DFT results

r2SCAN meta-GGA predicts that Ca₃La₃Cr₂N₇ (space group R3) has a volume of 15.5 A^3/atom.

r2SCAN+U+rVV10 predicts that Cs₂CoMnCl₆ (space group P3̄m1) has a heat of formation of -1.80 eV atom⁻¹.

r2SCAN meta-GGA gives CuThCl₆ (space group C2) a magnetic moment per atom of 0.00 μB/atom.

DFT (PBE) gives Cs₄Au₃Br (space group Im3̄m) a volume of 42.1 A^3/atom.

r2SCAN meta-GGA gives boric oxide (B₂O₃) (space group P2₁2₁2₁) a volume of 11.1 A^3/atom. Experimentally, B2O3 (P3121) has a volume of 9.05 Å³/atom (diffraction).

HSE06 hybrid DFT gives Ba3Hf2ZrO9 (space group P4/mmm) a calculated lowest direct bandgap of 5.08 eV, a bandgap calculated with spin–orbit coupling (SOC) of 4.86 eV, a ρ of 7.61 g/cm³ and a formation energy with respect to competing phases of 0 meV/atom.

r2SCAN+U gives CrCO₃ (space group C2/m) a volume of 13.8 A^3/atom.

PBEsol against the same mixture predicts that Ba₂BC₂N₂(CN) (space group Cm) (compare: mixture) has a ΔE vs. competing-phase mixture (PBEsol) of 416 meV/atom.

r2SCAN meta-GGA gives PaMg₂ (space group I4/mmm) a ρ of 6.58 g/cm³, an energy of cohesion of 3.10 eV atom⁻¹ and an electronic density of states at the Fermi level N(EF) of 1.174 per eV per atom.

r2SCAN meta-GGA gives CeCo₄B₄ (space group P4₂/nmc) a ρ of 7.83 g/cm³, a formation energy with respect to competing phases of 5 meV/atom, an energy of cohesion of 5.69 eV atom⁻¹ and an electronic density of states at the Fermi level N(EF) of 0.26 per eV per atom.

r2SCAN meta-GGA predicts that cesium chromium trichloride (CsCrCl₃) (space group I4/mmm) has a calculated lowest direct bandgap of 1.32 eV.

AFQMC on cohesion (against r2SCAN) gives KCuF4 (space group C2/m) an AFQMC correction to the cohesive energy of -0.25 eV atom⁻¹.

r2SCAN meta-GGA predicts that Ti2Ni9Si (space group R-3m) has a magnetic moment per atom of 0.00 μB/atom.

r2SCAN+rVV10 fit to orders, mean field predicts that AlCrSe₃ (space group P3̄m1) has a TC^MFA (total-energy mapping) of 534 K.

r2SCAN+rVV10 gives TaPO2N2 (space group C2/c) a heat of formation of -1.83 eV atom⁻¹.

r2SCAN+rVV10 gives IrSiTe₃ (space group R3̄) a calculated bandgap of 0.83 eV.

r2SCAN meta-GGA predicts that Ba₃MgSb₂O₉ (space group P6₃/mmc) has a magnetic moment per atom of 0.00 μB/atom.

HSE06 hybrid DFT predicts that CsAg₂F₇ (space group C2/c) has a calculated lowest direct bandgap of 3.09 eV.

DFT (PBE) gives SrRu₂GeSi (space group Fdd2) a magnetic moment per atom of 0.00 μB/atom.

r2SCAN meta-GGA predicts that BaPtSi (space group P6̄m2) has a heat of formation of -0.89 eV atom⁻¹.

r2SCAN meta-GGA predicts that SrFe₂OS₂ (space group Pmmn) has a heat of formation of -1.49 eV atom⁻¹.

r2SCAN+rVV10 predicts that cobalt monosulfide (CoS) (space group F4̄3m) has a maximum atomic magnetic moment μ_max of 2.11 μB, a saturation magnetization of 0.00 T and an energy gain of the FM state over the most stable alternative spin configuration of -203.8 meV per magnetic atom.

r2SCAN+rVV10 predicts that beta-chromium(II) diphosphate has a calculated lowest direct bandgap of 1.94 eV.

r2SCAN+U predicts that NiMnF4 (space group C2/m) has a volume of 11.2 A^3/atom.